Simulation summary

| formula | space group | theory | volume per atom [Å³/atom] | measured |
|---|---|---|---|---|
| PdSeO4 (palladium selenate) | No. 15 | DFT (r2SCAN) | 15.4 | - |
| MgBa2F6 | No. 139 | hybrid DFT (HSE06) | 15.1 | - |
| CrMnAsO6 | No. 113 | PBE+U | 9.9 | - |
| RbTlAu2S4 | P4/mnc | hybrid DFT (HSE06) | 26.5 | - |
| Sr2OI2 | No. 72 | r2SCAN+rVV10 | 31.2 | volume 31.09 Å³/atom (173 K, diffraction) |
| PI3Cl6 | P1 | r2SCAN+D4 | 34.8 | - |
| ScYGe2 | No. 38 | DFT (r2SCAN) | 21.0 | - |
| InCu4Zr | No. 216 | DFT-PBE | 15.0 | - |
| IrBiSe | No. 198 | r2SCAN+rVV10 | 21.0 | - |
| ZrLi2S3 | No. 12 | DFT-PBE | 18.1 | - |
| Ac2BaSi2O8 | No. 166 | DFT (r2SCAN) | 14.0 | - |
| Ta2Hf3Zn2O13 | No. 1 | hybrid DFT (HSE06) | 11.1 | - |